Task: estimate the DFT-PBEsol result for ZrTi5S8 (#65).
Answer: volume 16.5 Å³/atom

Q: What does DFT-HSE06 give for HfZrAsP (#187)?
A: The volume is 18.9 Å³/atom.

Q: What does DFT-r2SCAN give for InGaAl10N10As2 (P1) (+3% uniaxial strain along [100])?
A: The volume is 12.7 Å³/atom.

Task: estimate the DFT-r2SCAN result for IrAlO4 (Pmmm) (Pmmm order with 50% unlike pairs).
Answer: volume 9.8 Å³/atom

Task: estimate the DFT-r2SCAN result for Sn6Ge7Pb3 (#6) (1 GPa).
Answer: volume 30.1 Å³/atom

Q: What does PET-MAD-S 1.6+D3(BJ) (machine-learned potential) give for KSbF6 (#225)?
A: The volume is 22.6 Å³/atom.

Task: estimate the r2SCAN-L result for Cu3Mg (#221).
Answer: volume 13.1 Å³/atom

Q: What does rVV10 give for C10H2CuF12O4 (#2) (2 GPa)?
A: The volume is 10.4 Å³/atom.
Experimentally, C10H2CuF12O4 (P-1) at ambient pressure has a volume of 12.02 Å³/atom (100 K, diffraction).

Q: What does DFT-PBEsol give for GaSe (#58)?
A: The volume is 22.4 Å³/atom.
In experiments on GaSe (P63/mmc), the volume is 24.24 Å³/atom (diffraction).

Task: estimate the r2SCAN+D3(BJ) result for Ga3AlSe2S2 (#156) (+2.4% uniaxial deformation along [1-100]).
Answer: volume 23.2 Å³/atom

Q: What does TM give for CaLa5S8 (#82)?
A: The volume is 23.2 Å³/atom.

Task: estimate the DFT (LDA) result for UGa (#65) (initial space group Cmmm).
Answer: volume 18.6 Å³/atom
Experimentally, UGa (Cmcm) has a volume of 21.03 Å³/atom (diffraction).